## B3 zinc monoxide, +1.5% [001] uniaxial strain
PET-OMat-S (machine-learned potential) results
volume: 12 Å³/atom
measured: unstrained ZnO (P63mc): volume = 11.90 Å³/atom (298 K, diffraction)

## monoclinic Ti$_2$ZnN (space group #12)
optPBE-vdW results
volume: 13 Å³/atom

## rhombohedral CdIn$_2$PbCl$_6$ (space group #146)
r²SCAN results
volume: 31 Å³/atom

## SnSi2 (space group I41/amd)
SOGGA11 results
volume: 24 Å³/atom

## orthorhombic HfTi$_2$Cr (space group #71)
r²SCAN results
volume: 17 Å³/atom

## orthorhombic ScPtNiCu (space group #47)
SevenNet-0 (machine-learned potential) results
volume: 14 Å³/atom

## Rh2InSn3 (space group Fmm2)
MACE-MPA-0 (machine-learned potential) results
volume: 20 Å³/atom

## tetragonal MgCdSi$_2$P$_4$ (space group #82), -1.2% (001) biaxial strain
r²SCAN results
volume: 21 Å³/atom

## Li3AgSr4As4 (space group I-42m)
LDA results
volume: 22 Å³/atom

## tetragonal HfAlS (space group #129)
PBEsol results
volume: 17 Å³/atom

## tetragonal PtAu (space group #129)
PBEsol results
volume: 16 Å³/atom

## tetragonal Ti$_4$FeZn (space group #123)
AM05 results
volume: 15 Å³/atom

## rhombohedral SrCu$_2$Al (space group #166)
HSE06 results
volume: 22 Å³/atom

## BaSrAgBi (space group F-43m), +1.5% biaxial strain in the (111) plane
PBEsol results
volume: 34 Å³/atom

## Zr2Fe2Al (space group Immm)
HSE12 results
volume: 16 Å³/atom

## hexagonal Na$_2$LiP (space group #194)
PET-MAD-S 1.6+D3(BJ) (machine-learned potential) results
volume: 19 Å³/atom

## tetragonal Sb$_4$AlP$_4$As (space group #119)
r2SCAN+rVV10 results
volume: 26 Å³/atom

## rhombohedral H$_3$SI (space group #160)
rVV10 results
volume: 18 Å³/atom

## Ba2Ir2CoRhB4 (space group C222)
r²SCAN results
volume: 17 Å³/atom

## Cs2LaBiS4 (space group P2/m)
LDA results
volume: 30 Å³/atom

## Ti2Ge (space group P-62m)
MACE-MPA-0 (machine-learned potential) results
volume: 16 Å³/atom

## tetragonal mercury selenogallate (space group #111)
HSE06 results
volume: 26 Å³/atom

## orthorhombic CaNi$_2$PtAl$_2$ (space group #65)
r²SCAN results
volume: 16 Å³/atom

## trigonal dialuminum tritelluride (space group #156)
r2SCAN+D3(BJ) results
volume: 30 Å³/atom